Computed values

Compound & Space group & Case & experiment & Method & Remark & Result \\
\hline
Sc4Ir7Si6 & Im-3m, #229 & neutral He in an interstitial position, 34-atom host supercell & - & DFT-PBEsol & - & average DOS within approximately ±0.4 eV of the Fermi level 0.409 states/eV per atom \\
D023 HfAl3 & I4/mmm & (100) surface, 4.0 Å film & - & r2SCAN+rVV10 & - & average DOS within approximately ±0.2 eV of the Fermi level 0.490 states/eV per atom \\
Ta5NbC6(100) slab & C2/m, #12 & slab thickness = 9.4 Å & - & DFT (r2SCAN) & - & work function Φ 3.96 eV \\
In3Al6CN8 & P1, #1 & distant pair & - & DFT (r2SCAN) & - & net spin magnetic moment per cell 2 μ_B; largest single-site spin moment (m_max) 0.391 μ_B \\
Li2CdSiGe2 & R3m, #160 & neutral Si vacancy, 24-atom host supercell & - & DFT-PBE & - & average DOS within approximately ±0.4 eV of the Fermi level 0.235 states/eV per atom \\
HfSiO4 (hafnium orthosilicate) & P2, #3 & - & HfSiO4 (I41/amd): volume = 10.73 Å³/atom (diffraction) & SevenNet-0 (machine-learned potential) & - & cell volume per atom 16.1 Å³/atom \\
beta-Sn3N4 & P63/m & (0001) surface, 6.9 Å film & bulk Sn3N4 (Fd-3m): band gap = 1.6 eV (powder, soft X-ray absorption and emission spectroscopy) & HSE06@PBE & - & calculated band gap 0.80 eV \\
Hf2ZrTiO8 & C222, #21 & N at the O position (next to 1 Hf, 1 Ti and 1 Zr), 1 out of 32 & - & RPBE & doubtful: it includes the strain energy of another functional's geometry & substitution energy E_sub 4.81 eV \\
Hf4S4Te3Se & P1, #1 & - & - & r2SCAN+D3(BJ) & - & E_f -1.51 eV atom⁻¹ \\
alpha-NaHg(001) slab & - & slab thickness = 10.7 Å & - & rev-vdW-DF2 & - & average DOS within approximately ±0.2 eV of the Fermi level 0.378 states/eV per atom \\
CaHfAg2Sn4 & P4/mmm, #123 & neutral Ag vacancy (next to 4 Ca and 8 Sn), 32-atom cell, chemical potentials of the pure elements & - & DFT (LDA) & doubtful: it includes the strain energy of another functional's geometry & defect formation enthalpy ΔHf 0.31 eV \\
BaFe2Al9 & P6/mmm & - & - & DFT (LDA) & - & average DOS within approximately ±0.4 eV of the Fermi level 0.588 states/eV per atom \\
rosiaite (lead metaantimonate) & - & - & volume = 14.49 Å³/atom (diffraction) & LAK & - & cell volume per atom 15.0 Å³/atom \\
ordered Mg0.2Zn0.8Te(11-20) slab & R3m, #160 & slab thickness = 8.8 Å & - & DFT-PBE & - & specific surface energy 0.24 J m⁻² \\
TaRu3 & Pm-3m & - & - & DFT-PBE & doubtful: it includes the strain energy of another functional's geometry & E_f -0.17 eV atom⁻¹ \\
CuAuIn2 & Cmmm & - & - & SevenNet-0 (machine-learned potential) & - & E_f -0.10 eV atom⁻¹ \\
LaYNb2O8 & C2, #5 & Re at the Nb position (site 2 of 2), 1 out of 4 & - & DFT-PBE & doubtful: it includes the strain energy of another functional's geometry & substitution energy E_sub 5.06 eV \\
Mg2CdZnO4(11-20) slab & P3m1, #156 & slab thickness = 5.0 Å & - & DFT-PBE & - & calculated band gap 1.85 eV \\
CoRhCu2Al8 & P422, #89 & - & - & DFT-PBE & doubtful: it includes the strain energy of another functional's geometry & ΔH_mix relative to RhCuAl4 (I422) and CoCuAl4 (I422) -0.223 meV/atom \\
Fe3Pt6NiAg2 & C2/m, #12 & - & - & WC & doubtful: it includes the strain energy of another functional's geometry & ΔH_mix relative to FePt2Ni (P4/mmm) and FePt2Ag (P4/mmm) 8.289 meV/atom \\
YInScAlO6 & R3, #146 & Zn at the Al position, 1 out of 4 & - & r2SCAN+D3(BJ) & - & net spin magnetic moment per cell 1 μ_B; largest single-site spin moment (m_max) 0.136 μ_B \\
Ta2NbV3N6 & P-6 & - & - & DFT-PBE & doubtful: it includes the strain energy of another functional's geometry & E_f -1.11 eV atom⁻¹ \\
TaW2MoN4 & P-3m1, #164 & vanadium at the Ta position, 1 out of 4 & - & r2SCAN+rVV10 & - & average DOS within approximately ±0.4 eV of the Fermi level 0.426 states/eV per atom \\
A7 antimony & - & substitutional Ge atom, 1 out of 32 & - & SevenNet-l3i5 (machine-learned potential) & - & substitution energy E_sub 0.29 eV \\
ordered Cd0.25Zn0.75Te & Pm, #6 & - & - & r2SCAN+D3(BJ) & - & static dielectric constant κ 10.1 \\
GaAl2(100) slab & C2/m, #12 & slab thickness = 7.0 Å & - & DFT-PBE & - & work function Φ 3.78 eV \\
La2SbBi & R-3m, #166 & - & - & DFT-PBE & - & average DOS within approximately ±0.2 eV of the Fermi level 0.166 states/eV per atom; Fermi velocity averaged over the Fermi surface 5.996 10⁵ m/s \\
gamma-TiCu & P4/nmm, #129 & neutral Cu vacancy, Ti-rich environment, 32 atoms per supercell & - & MACE-MPA-0 (machine-learned potential) & - & defect formation enthalpy ΔHf 0.99 eV \\
GaAl2As3(010) slab & Imm2, #44 & slab thickness = 12.2 Å & - & SCAN & - & valence band maximum below the vacuum level 5.40 eV \\
L12 Ni3Fe(111) slab & Pm-3m, #221 & slab thickness = 6.1 Å & - & DFT (LDA) & - & average DOS within approximately ±0.2 eV of the Fermi level 1.077 states/eV per atom; degree of spin polarisation around EF -60.11 %; largest single-site spin moment (m_max) 2.873 μ_B \\
CsCdF3 (cesium cadmium fluoride) & R-3m, #166 & Sr at the Cs position, biaxially strained by +3% in the ordered crystal's own (111) plane, 1 out of 8 & - & revPBE & doubtful: it includes the strain energy of another functional's geometry & substitution energy E_sub -0.81 eV \\
AlBN2 & R3m, #160 & neutral B-on-Al antisite defect, 28-atom host supercell & - & HSE06@PBE & - & calculated largest gap near EF 4.646 eV; calculated energy gap between occupied and unoccupied states 4.646 eV \\